Computed values

* Au, ε_[110] = -2.4%, uniaxial: EAM (force field) volume per atom 16.9 Å^3/atom; vs expt.: unstrained Au (Fm-3m): volume 16.96 Å³/atom (diffraction)
* LuMn6Se8 (Fm-3m): r²SCAN (remark: not the ground state) volume per atom 30.9 Å^3/atom